Calculated properties

When La4Fe3Si5 (Amm2) is calculated with PBE, the formation energy is -0.47 eV/atom.

We ran PBEsol on TlCrTe2 (P4/mmm) (remark: doubtful) and found that its formation energy is 0.31 eV/atom.

We ran SCAN on KNbO3 (Amm2) and found that its formation energy is -2.73 eV/atom. Experimentally, KNbO3 (Amm2) has a formation enthalpy of -1336 kJ/mol (orthorhombic perovskite, powder, 298 K, oxide melt solution calorimetry with thermochemical cycle).

We ran PBEsol on CrMoB2 (I-4m2) and found that its formation energy is -0.54 eV/atom.

When NbWS2Se2 (Pm) is calculated with PBE (remark: doubtful: it includes the strain energy of another functional's geometry), the formation energy is -0.79 eV/atom.

We ran PBEsol on In2BN2As (Imm2) and found that its formation energy is -0.13 eV/atom.

We ran PBEsol on SnSi4C5 (Imm2) and found that its formation energy is -0.01 eV/atom.

We ran PET-MAD-S 1.6 (machine-learned potential) on In2AsSb (P3m1) and found that its formation energy is -0.27 eV/atom.

When GaS (R3m) is calculated with r2SCAN+D3(BJ), the formation energy is -0.82 eV/atom. Experimentally, GaS (P63/mmc) has a formation enthalpy of -209.3 kJ/mol, or -1.085 eV/atom (298 K).

When ErNbC2 (R-3m) is calculated with PBEsol, the formation energy is -0.47 eV/atom.

When ordered Mg0.5Zn0.5SiO3 (R3) is calculated with LDA, the formation energy is -2.88 eV/atom.

We ran PBE on WRuN2 (P63/mmc) and found that its formation energy is 0.13 eV/atom.